{"formula": "Si3Ge2Sn", "sg": "P3m1", "case": "biaxially strained by +1% in the (0001) plane", "xc": "DFT-r2SCAN", "volume [Å³ per atom]": 24}
{"formula": "GdRe2B2", "sg": "Fddd", "xc": "PBE+U", "volume [Å³ per atom]": 15}
{"formula": "Cs2CuF6", "sg": "Fm-3m", "case": "uniaxial [111] strain of -3%, laterally clamped", "xc": "DFT-PBE", "mean nearest-neighbour distance [angstrom]": 2.162, "shortest Cs nearest-neighbour distance [angstrom]": 3.181, "distance from cesium to the furthest atom in its first coordination sphere [angstrom]": 3.246}
{"formula": "LiInF2", "sg": "P4/mmm", "xc": "DFT-PBEsol", "calculated VBM–CBM gap [eV]": 0.5}
{"formula": "Nb2AsP", "sg": "Imm2", "xc": "DFT-PBE", "remark": "without LO-TO splitting", "maximum zone-center phonon frequency (no LO-TO splitting) [cm-1]": 366}
{"formula": "HgBr", "sg": "I4/mmm", "xc": "rev-vdW-DF2", "calculated minimum direct energy gap [eV]": 2.290}
{"formula": "W2Mo5", "sg": "C2/m", "case": "-0.5% uniaxial strain along [001]", "xc": "DFT-PBEsol", "near-Fermi-level density of states (DOS, window half-width ≈ 0.2 eV) [states/eV per atom]": 0.567, "elastic strain energy [meV per atom]": 0.449, "uniaxial stress (+ tensile, − compressive) [GPa]": -1.738}
{"formula": "CdGa2As2", "sg": "Cmmm", "case": "P = 6 GPa", "xc": "DFT (LDA)", "remark": "doubtful", "near-Fermi-level density of states (DOS, window half-width ≈ 0.2 eV) [states/eV per atom]": 0.372}
{"formula": "MoWO6", "sg": "P4mm", "case": "biaxially strained by +0.75% in the (001) plane", "xc": "LAK", "volume [Å³ per atom]": 14}
{"formula": "Mo3Ga", "sg": "Pm-3n", "case": "constrained to the Cr3Ga lattice", "xc": "DFT-PBEsol", "mean nearest-neighbour distance [angstrom]": 2.334, "mean bond length between the Mo site and its 14 nearest neighbours [angstrom]": 2.635}
{"formula": "SbAsF6", "sg": "Pm", "xc": "PET-MAD-S 1.6+D3(BJ) (machine-learned potential)", "remark": "doubtful: it relaxed to a cell whose proportions differ from the given one's by over 8%", "B_0 [GPa]": 18}
{"formula": "SrSnO3", "sg": "Imma", "case": "biaxially strained by -1.5% in the (001) plane", "xc": "DFT-PBE", "distance from tin to the furthest atom in its first coordination sphere [angstrom]": 2.075, "out-of-plane strain ε_⊥ for the (001) orientation [%]": 0.986}
{"formula": "Ti3Ni3Ge2Si", "sg": "P-6", "xc": "DFT-r2SCAN", "near-Fermi-level density of states (DOS, window half-width ≈ 0.2 eV) [states/eV per atom]": 0.564}
{"formula": "4H-SiC", "sg": "P63mc", "case": "-0.8% biaxial strain in the (0001) plane", "xc": "DFT-PBEsol", "out-of-plane strain ε_⊥ for the (0001) orientation [%]": 0.171}
{"formula": "YNbSe2Te2", "sg": "P-6m2", "xc": "r2SCAN+SOC", "near-Fermi-level density of states (DOS, window half-width ≈ 0.2 eV) [states/eV per atom]": 0.889}
{"formula": "HfSiO4", "sg": "F-43m", "xc": "DFT-PBEsol", "volumetric mass density [g/cm^3]": 3.205, "mean nearest-neighbour distance [angstrom]": 1.685, "a-axis lattice constant [angstrom]": 8.246, "mean bond length between the Hf site and its 4 nearest neighbours [angstrom]": 1.936, "measured": "HfSiO4 (hafnon, zircon type, I41/amd): density = 6.976 g/cm³ (from X-ray cell)"}
{"formula": "Y4N3F3", "sg": "P2/m", "xc": "PBE0@PBE", "calculated minimum direct energy gap [eV]": 3.052}
{"formula": "TiMoCo", "sg": "Ima2", "xc": "PET-OMat-S (machine-learned potential)", "enthalpy of formation [eV atom⁻¹]": -0.2}
{"formula": "Heusler FeCo2Ge", "sg": "Fm-3m", "case": "P = 10 GPa", "xc": "DFT (LDA)", "remark": "doubtful", "near-Fermi-level density of states (DOS, window half-width ≈ 0.2 eV) [states/eV per atom]": 1.018, "spin polarization P close to the Fermi level [%]": -59.72}
{"formula": "β-CsCl", "xc": "GW (G0W0@PBEsol)", "calculated VBM–CBM gap [eV]": 7.6, "measured": "CsCl (Pm-3m): band gap = 8.1 eV"}
{"formula": "MgSiN2", "sg": "R-3m", "xc": "PBE+D3(BJ)", "calculated minimum direct energy gap [eV]": 5.018, "measured": "MgSiN2 (Pna21): smallest direct gap = 6.35 eV (film, optical transmittance)"}
{"formula": "cubic perovskite RbCoF3", "xc": "PET-OMat-S (machine-learned potential)", "G_H [GPa]": 33.63, "Young's modulus (Voigt–Reuss–Hill average) [GPa]": 86.57, "measured": "shear modulus = 39.68 GPa (perovskite (cubic), 295 K, Hill average from single-crystal constants, ultrasonic pulse)"}
{"formula": "Rb3GaP2", "sg": "C2/c", "xc": "PBE+D3(BJ)", "harmonic average of the effective mass of holes over crystal directions [m_0]": 1.817}
{"formula": "Zr2VRu3Si3", "sg": "Amm2", "xc": "PET-OMat-S (machine-learned potential)", "enthalpy of formation [eV atom⁻¹]": -0.8}
{"formula": "NbVS4", "sg": "P-6m2", "xc": "DFT-PBE", "magnetization M [Bohr magnetons per atom]": 0.2}
{"formula": "Cu2InScO4", "sg": "P-3m1", "xc": "DFT-PBEsol", "volume [Å³ per atom]": 13}
{"formula": "TaMo3S8", "sg": "P-6m2", "xc": "PBE+D3(BJ)", "volume [Å³ per atom]": 18}
{"formula": "InPNi2O6", "sg": "R3", "xc": "DFT-PBEsol", "volume [Å³ per atom]": 10}
{"formula": "V6PtSi", "sg": "Pm-3", "case": "-2.25% biaxial strain parallel to (001), zero out-of-plane strain", "xc": "DFT-PBE", "remark": "doubtful", "elastic strain energy [meV per atom]": 22.57}
{"formula": "K4SnTe4", "sg": "P-43m", "xc": "DFT-PBE", "remark": "doubtful", "electron effective mass m* [m_0]": 0.45}
{"formula": "MgZnSe2", "sg": "P3m1", "case": "uniaxially strained by +1.5% along [11-20]", "xc": "DFT-PBE", "lowest zone-centre optic mode frequency (negative when imaginary) [cm-1]": 53.30, "average electronic part of the relative permittivity": 5.883, "n_∞ (orientational average)": 2.425}
{"formula": "TaTiV2O8", "sg": "Cm", "xc": "DFT-PBEsol", "a-axis lattice constant [angstrom]": 12.33, "b [angstrom]": 3.788, "cell length c [angstrom]": 6.451, "volumetric mass density [g/cm^3]": 5.300, "mean nearest-neighbour distance [angstrom]": 1.864, "∠(a, c) of the conventional cell [°]": 107.4}